DFT results

Experimentally, TiO2 (P42/mnm) has a volume of 10.41 Å³/atom (diffraction). Within MACE-MPA-0 (machine-learned potential), TiO2 (Pnma) (remark: doubtful) is found to have an atomic volume of 17 Å^3/atom. a (110)-oriented ZrTaC2 surface (#123) (9.2 Å slab) was studied in r²SCAN, where its N(E) within ~0.2 eV of EF equals 0.216 states/eV per atom. In the lab, bulk CuAu3 (ordered L1_2, Pm-3m) shows a band gap of 0 eV (metallic, no gap). a (111)-oriented L12-ordered CuAu3 surface (6.9 Å slab) was studied in GGA-PBE, where its calculated band gap Eg equals 0.0 eV. Hf6CN3 (#6) was studied in r²SCAN, where its N(E) within ~0.4 eV of EF equals 0.376 states/eV per atom. Bi2TeSSe (Pm) was studied in MACE-MPA-0+D3(BJ) (machine-learned potential), where its bulk elastic modulus equals 31 GPa. a (100)-oriented D0a TaNi3 surface (4.3 Å slab) was studied in GGA-PBEsol, where its workfunction equals 4.8 eV. Within SevenNet-l3i5+D3(BJ) (machine-learned potential), a neutral missing Mo atom (next to 6 S) in ordered MoS1.5Se0.5 (#156) (24-atom cell, chemical potentials of the pure elements) is found to have a ΔEf of 5.0 eV. Ag3Pt (#221) was studied in PET-OMat-S (machine-learned potential), where its atomic volume equals 17 Å^3/atom. Within GGA-PBE, Bi substituting for Sn in SnSi3 (C2/m) (1 in 8) is found to have a N(E) within ~0.4 eV of EF of 0.228 states/eV per atom. Substitutional Sn on the Ga site in a sheet of GaSe (substituted fraction x = 1/18) was studied in GGA-PBEsol (remark: doubtful), where its net μ_spin per cell equals 0.500 μ_B and its highest spin moment of any atom equals 0.051 μ_B. Within GGA-PBE, the (11-20) surface of GaAlNAs (R3m) (3.5 Å film) is found to have an IP of 5.4 eV. Within PBE+D3, the (010) surface of Hg6SeTe5 (Cm) (13.7 Å film) (remark: doubtful: it includes the strain energy of another functional's geometry) is found to have a specific surface energy of 0.3 J/m^2. As measured, TiSi2 (Fddd) has a work function of 3.95 eV. Within DFT-LDA, a (100)-oriented C54 TiSi2 surface (3.6 Å slab) is found to have a workfunction of 4.2 eV. A sheet of Ge2PBr (Pmn21) (1 layer) was studied in HSE06@PBE, where its IP equals 5.7 eV. Ca6AsNSb2 (Fm-3m) was studied in WC, where its transverse elastic wave velocity in the polycrystal equals 3.103 km s⁻¹ and its Debye temperature (elastic) equals 342.4 K. ordered Hf0.5Zr0.5O2 (#50) was studied in GGA-PBEsol, where its one-third of the trace of the high-frequency dielectric tensor equals 5.368 and its n∞ (orientational average) equals 2.317.